[PBEsol] zinc-blende InP (space group F4̄3m), (110) face, 4.2 Å film: electron affinity = 3.6 eV; vs observed: electron affinity = 4.38 eV (single crystal, (110) face, photoelectric threshold minus gap)
[PBE] CuInAl (space group F-43m): calculated band gap = 0.0 eV
[SevenNet-l3i5+D3(BJ) (machine-learned potential)] zinc-blende ZnSe (space group F4̄3m): volume = 23 Å³/atom; vs observed: volume = 22.76 Å³/atom (diffraction)
[MACE-MPA-0 (machine-learned potential)] AgPS₃ (space group C2/m), (110) face, 11.3 Å film: surface energy = 0.0 J/m2
[PBEsol] Ba2PtAuAs2 (space group P-6m2): energy of formation = -0.9 eV/atom
[TPSS] Li5AlO4 (space group Pmmn), (010) surface, 12.8 Å film: electron affinity = 1.4 eV
[PBEsol] α-Si₃N₄, O_N (site 4 of 4), 1 in 16: lattice constant a = 7.801 Å, lattice constant c = 5.636 Å, mean distance from the doped site to its 3 nearest neighbours = 1.803 Å, change in volume per atom = 0.691 %
[PBE] BiSbSeTe₂, neutral v_Sb in a sheet, 20-atom cell (remark: doubtful: the cell, or its vacuum, may be too small for this result): height between the outermost atoms = 7.540 Å, mean outward shift of the defect site's first shell of neighbours = 0.289 Å, largest shift of a host atom = 0.870 Å